Computed values

CaInAlSe4 (I-4), under biaxial strain of -2% in the (100) plane by DFT-PBEsol → volume 26.7 Å³/atom
C4H6N6O3 (C2/c), +1.2% biaxial strain in the (001) plane by HSE06+D3 → volume 9.7 Å³/atom [experiment: unstrained C4H6N6O3 (C2/c): volume = 9.76 Å³/atom (100 K, diffraction)]
TaW5Mo4 (P4/mmm), +3% biaxial strain in the (001) plane by PET-OMAD-S (machine-learned potential) → volume 16.2 Å³/atom
Sr4V3O10 (I4/mmm) by SevenNet-0 (machine-learned potential) (remark: not the ground state) → volume 12.8 Å³/atom